Computed values

compound	symmetry	case	theory	remark	result	experiment
ilmenite-type zinc metagermanate	R-3	Co_Zn defect, on 1 of 8 sublattice sites	DFT-LDA	doubtful	calculated maximum gap around the Fermi energy 0.901 eV	-
Bi2Se3O10	C2/c	Zn_Se defect (4-fold site), on 1 of 6 sublattice sites	DD-r2SCANH	-	calculated maximum gap around the Fermi energy 3.052 eV; calculated occupied-unoccupied gap 1.606 eV	-
Al5P3Sb2	Imm2	-	DD-r2SCANH	-	calculated maximum gap around the Fermi energy 1.597 eV; calculated occupied-unoccupied gap 1.597 eV	-
dolomite-type SrMgC2O6	-	Si_C defect, on 1 of 8 sublattice sites	optB88-vdW	-	calculated maximum gap around the Fermi energy 4.680 eV; calculated occupied-unoccupied gap 4.680 eV	-
Li2H6PtO6	P-3	Cd_Li defect, on 1 of 6 sublattice sites	HSE06+D3(BJ)	-	calculated maximum gap around the Fermi energy 3.242 eV; calculated occupied-unoccupied gap 0.000 eV; total magnetic moment per cell 0.998 μB; max. atomic spin moment m_s 0.216 μB	-
ThOI2	R3m	Y_Th defect, on 1 of 7 sublattice sites	HSE06+D3(BJ)	doubtful: the k-mesh, or the interpolation on it, may be too coarse	calculated maximum gap around the Fermi energy 2.306 eV	-
Bi2Sb2SeTe5	C2/m	Sn_Bi defect, on 1 of 6 sublattice sites	r2SCAN+D3(BJ)	-	calculated maximum gap around the Fermi energy 0.275 eV; calculated occupied-unoccupied gap 0.000 eV	-
Mg3Pb4S3Se4	Cm	As_Se defect (site 4 of 4), on 1 of 12 sublattice sites	r2SCAN+rVV10	doubtful: the moment doesn't fit the electron count, so bands are partly filled on this k-mesh	calculated maximum gap around the Fermi energy 0.383 eV; calculated occupied-unoccupied gap 0.000 eV	-
CuZn2P2O8	P-1	neutral V_O defect (site 3 of 4), 26-atom host supercell	HSE	doubtful	calculated maximum gap around the Fermi energy 2.326 eV	-
IGZO	R3m	Li_In defect, on 1 of 4 sublattice sites	r²SCAN	-	calculated maximum gap around the Fermi energy 1.601 eV; calculated occupied-unoccupied gap 0.291 eV	undoped InGaZnO4 (R-3m): band gap 3.27 eV (powder, optical gap)
Mg2Cd4SeTe5	P3m1	neutral V_Cd defect (site 4 of 4), 48-atom host supercell	GGA-PBEsol	-	calculated maximum gap around the Fermi energy 0.592 eV; calculated occupied-unoccupied gap 0.000 eV	-
LaAlGeO5	C2/c	N_O defect (3-fold site), on 1 of 20 sublattice sites	HSE	-	calculated maximum gap around the Fermi energy 2.883 eV; calculated occupied-unoccupied gap 2.883 eV; total magnetic moment per cell 1 μB; max. atomic spin moment m_s 0.661 μB	-
WSTe	-	2D form	r2SCAN+rVV10	-	calculated maximum gap around the Fermi energy 1.362 eV; calculated occupied-unoccupied gap 1.362 eV	-
Pt4S3Se5	-	2D form	TASK	-	calculated maximum gap around the Fermi energy 1.963 eV; calculated occupied-unoccupied gap 1.963 eV	-
K2Li4AsSb	Pmm2	-	DD-r2SCANH	-	calculated maximum gap around the Fermi energy 1.861 eV; calculated occupied-unoccupied gap 1.861 eV	-
Sn2TiO4	P42/mbc	As_Sn defect, on 1 of 8 sublattice sites	HISS	doubtful	calculated maximum gap around the Fermi energy 0.648 eV; total magnetic moment per cell 1 μB	Sn2TiO4 (P42/mbc): optical gap 1.5 eV (roughly, the onset of the photovoltage, at an unstated temperature, by surface photovoltage spectroscopy, on a powder)
AgSe2NbO7	Cmcm	Ga_Se defect, on 1 of 8 sublattice sites	HSE06+D3(BJ)	-	calculated maximum gap around the Fermi energy 1.558 eV; calculated occupied-unoccupied gap 1.082 eV; total magnetic moment per cell 1 μB; max. atomic spin moment m_s 0.410 μB	undoped AgSe2NbO7 (Cmcm): band gap 3.12 eV (powder, 295 K, diffuse reflectance)
V5S8	C2/m	Br substituting for S (site 2 of 3), 1 in 16	LC-ωPBE	-	calculated maximum gap around the Fermi energy 5.208 eV; calculated occupied-unoccupied gap 5.208 eV; total magnetic moment per cell 19 μB; max. atomic spin moment m_s 1.923 μB	-
Ca2VMnO7	Cm	neutral Va_O defect (site 2 of 5), 33-atom host supercell	r²SCAN	-	calculated maximum gap around the Fermi energy 1.191 eV; calculated occupied-unoccupied gap 1.191 eV	-
NiAs-type MgTe	P63/mmc	Cr substituting for Mg, 1 in 24	DD-r2SCANH	doubtful	calculated maximum gap around the Fermi energy 1.251 eV; calculated occupied-unoccupied gap 1.251 eV	undoped MgTe (phase not stated): band gap 3.49 eV
AuCoF6	-	Rh_Co defect in a sheet, on 1 of 4 sublattice sites	HSEsol	-	calculated maximum gap around the Fermi energy 1.779 eV; calculated occupied-unoccupied gap 1.779 eV; total magnetic moment per cell 12 μB; max. atomic spin moment m_s 3.124 μB	-
MgAg2InF7	Imma	Al substituting for In, 1 in 4	HSE	-	calculated maximum gap around the Fermi energy 3.439 eV; calculated occupied-unoccupied gap 3.439 eV	-
CuBS2	I-42d	Re substituting for Cu, 10% Re	HSE	-	calculated maximum gap around the Fermi energy 1.192 eV; calculated occupied-unoccupied gap 1.192 eV; total magnetic moment per cell 2 μB	undoped CuBS2 (I-42d): band gap 3.61 eV (powder, UV-Vis diffuse reflectance)
Hf3Sn2S3Se7	P3m1	-	HSE06+D3(BJ)	-	calculated maximum gap around the Fermi energy 1.272 eV; calculated occupied-unoccupied gap 1.272 eV	-
Mg4SnSiO8	P3m1	neutral V_O defect (site 3 of 4), 42-atom host supercell	HISS	-	calculated maximum gap around the Fermi energy 3.705 eV; calculated occupied-unoccupied gap 3.705 eV	-
Y3In3Ga2N8	Pm	-	HSE	-	calculated maximum gap around the Fermi energy 1.751 eV; calculated occupied-unoccupied gap 1.751 eV	-
CdZnGeO4	Cmcm	neutral Zn_Cd defect, 28-atom host supercell	HSE	-	calculated maximum gap around the Fermi energy 3.018 eV; calculated occupied-unoccupied gap 3.018 eV	-
antimony sulfide	P21/c	-	DD-r2SCANH	-	calculated maximum gap around the Fermi energy 2.464 eV; calculated occupied-unoccupied gap 2.464 eV	Sb2S3 (orthorhombic, Pnma): band gap 1.7 eV (300 K)
MgZnSe2	I-42d	-	DD-RSH-CAM	-	calculated maximum gap around the Fermi energy 3.517 eV; calculated occupied-unoccupied gap 3.517 eV	-
Ga3AlP4	I212121	-	HSE	-	calculated maximum gap around the Fermi energy 2.284 eV; calculated occupied-unoccupied gap 2.284 eV	-
KNa2PO3S	Cm	neutral V_S defect, 32-atom host supercell	HSE	-	calculated maximum gap around the Fermi energy 3.502 eV; calculated occupied-unoccupied gap 3.502 eV	-
Al2B3N5	I-4m2	Ga_B defect (site 2 of 2), 16.7% Ga doping	HSE	-	calculated maximum gap around the Fermi energy 3.997 eV; calculated occupied-unoccupied gap 3.997 eV	-